compound & space group & system & theory & remark & result & expt. \\
\hline
Bi2SeO6 & Ccce & - & PBEsol & - & lowest zone-centre optic mode frequency (negative when imaginary) 56.05 1/cm; one-third of the trace of the high-frequency dielectric tensor 5.681; polarization-averaged long-wavelength refractive index 2.383 & - \\
BaCaP2As2 & P-1 & - & r²SCAN & - & bulk modulus K 47 GPa & - \\
SrGa4O7 & C2/c & +1.5% uniaxial strain parallel to [010] & r²SCAN & - & length of lattice vector a 13.42 Å; unit cell dimension b 9.352 Å; lattice parameter c 5.694 Å; ρ 4.623 g/cm³; average nearest-neighbour interatomic distance 1.881 Å; d_min(Ga–first shell) 1.803 Å & SrGa4O7 (C2/c): a = 13.462, b = 9.22, c = 5.708 Å (powder XRD, on the paper's own axes) \\
Ba4ZnCd3Sn4 & Imm2 & - & r²SCAN & - & ρ 5.836 g/cm³; average nearest-neighbour interatomic distance 3.095 Å; length of lattice vector a 4.888 Å; unit cell dimension b 19.62 Å; lattice parameter c 8.466 Å; mean Zn–neighbor distance (3 nearest neighbors) 2.765 Å & - \\
CdIn2GeAs4 & I-42m & - & PET-OMAD-S (machine-learned potential) & - & heat of formation -0.12 eV/atom & - \\
NbZn & P21/m & - & PBEsol & - & heat of formation -0.04 eV/atom & - \\
Ca2PtNi3 & R-3m & - & r²SCAN+SOC & - & cell volume per atom 15.9 Å³/atom & - \\
NaAg3HfS4 & P-43m & - & WC & - & calculated bandgap 1.26 eV & - \\
Ba2PbO4 & Pbam & - & SevenNet-l3i5 (machine-learned potential) & - & cell volume per atom 18.6 Å³/atom & Ba2PbO4 (I4/mmm): volume 17.44 Å³/atom (diffraction) \\
MnPd2PtO6 & Cmmm & (001) biaxial strain, ε = -0.75% & r²SCAN & - & calculated bandgap 0.00 eV & - \\
Ba6S5Te & C2/m & +2.25% shear strain between [001] and [010] & HSE06 & - & calculated bandgap 2.80 eV & - \\
Zr3Rh & Pm-3n & - & HSE06 & - & heat of formation -0.35 eV/atom & - \\
beta-Bi2Ti4O11 & - & +0.5% uniaxial strain parallel to [010] & HSE12 & - & calculated bandgap 4.00 eV & unstrained Bi2Ti4O11 (monoclinic, C2/c): optical gap 3.24 eV (powder, UV-Vis diffuse reflectance) \\
MnZnSe2 & R-3m & - & MACE-MPA-0 (machine-learned potential) & not the ground state; without LO-TO splitting & highest-frequency Γ mode without LO–TO splitting 179 1/cm & - \\
Cu5ZnSe & P4/mmm & at the lattice parameters of Ni5ZnSe & r²SCAN+rVV10 & - & density of electronic states g(E) within roughly 0.2 eV on either side of the Fermi level 0.252 states/eV per atom & - \\
ZrAuCl6 & P-1 & - & r²SCAN+D3(BJ)-ATM & - & density of electronic states g(E) within roughly 0.2 eV on either side of the Fermi level 0.567 states/eV per atom & - \\
SrScPt2Ga4 & Amm2 & - & TPSS & doubtful: it includes the strain energy of another functional's geometry & heat of formation -0.74 eV/atom & - \\
Pb5Se4Te & R-3m & - & GFN1-xTB (tight binding) & without LO-TO splitting & highest-frequency Γ mode without LO–TO splitting 191 1/cm & - \\
NaLaVO4 & P4/nmm & -1.5% uniaxial strain parallel to [001] & r²SCAN & not the ground state & length of lattice vector a 3.787 Å; lattice parameter c 12.46 Å; ρ 5.147 g/cm³; average nearest-neighbour interatomic distance 2.036 Å; d_min(O–first shell) 1.666 Å; maximum distance from O to its first-shell neighbors 2.849 Å & - \\
Na3Li3TePo2 & Imm2 & +0.75% uniaxial strain parallel to [001] & r²SCAN & - & maximum distance from Na to its first-shell neighbors 3.645 Å; average lateral strain -0.197 % & - \\
Pb2MgSSe2 & Imm2 & - & HSEsol+SOC & - & cell volume per atom 24.7 Å³/atom & - \\
CuAg & P-6m2 & - & r²SCAN & - & heat of formation 0.15 eV/atom & - \\
Ga2AlN2As & P3m1 & - & PBEsol & - & bulk modulus K 119 GPa & - \\
MgZnGeSe4 & I-4 & - & PBEsol & - & m_h* (harmonic average over directions) 0.327 m₀; arithmetic mean of the Voigt and Reuss shear moduli 20.30 GPa; isotropic Young's modulus in the Voigt–Reuss–Hill (VRH) scheme 51.57 GPa; elastic constant C11 54.38 GPa; elastic constant C12 29.91 GPa; elastic constant C13 29.13 GPa & - \\
Na2NiBr5 & I4mm & - & PBE0 & doubtful: the step to a band edge, which was taken from another method's bands, may not hold here & calculated bandgap 1.12 eV & - \\
MgB2SiO6 & R-3 & - & optB86b-vdW & - & cell volume per atom 8.3 Å³/atom & - \\
velikite (Cu2HgSnS4) & - & +2% uniaxial strain parallel to [110] & PBEsol & - & cell volume per atom 21.0 Å³/atom & - \\
Sr2GaAuN & P4/mmm & - & PBEsol & - & ab-plane ρ × λ 14.48 10⁻¹⁶ Ω m²; (ρλ)_c 17.98 10⁻¹⁶ Ω m²; polycrystalline Poisson's ratio ν (Hill average) 0.272; longitudinal sound speed in the polycrystalline material 3.794 km s⁻¹; polycrystalline transverse sound velocity 2.125 km s⁻¹; θ_D from elastic constants 251.8 K & - \\
Pb2TeCl2 & R-3m & - & rVV10 & - & m_h* (harmonic average over directions) 1.003 m₀; arithmetic mean of the Voigt and Reuss shear moduli 11.76 GPa; isotropic Young's modulus in the Voigt–Reuss–Hill (VRH) scheme 30.60 GPa; elastic constant C11 54.18 GPa; elastic constant C12 18.79 GPa & - \\
SiO2 & C2221 & under an applied pressure of 6 GPa & DD-r²SCANH & - & calculated bandgap 10.45 eV & SiO2 (phase not stated) at ambient pressure: band gap 9.0 eV (300 K) \\
TiTa2 & I4/mmm & at the lattice parameters of TiV2 & HSE06 & - & calculated bandgap 0.00 eV & - \\
ErSeF & P4/nmm & - & PBEsol & - & cell volume per atom 17.1 Å³/atom & ErSeF (Pnma): volume 21.06 Å³/atom (diffraction) \\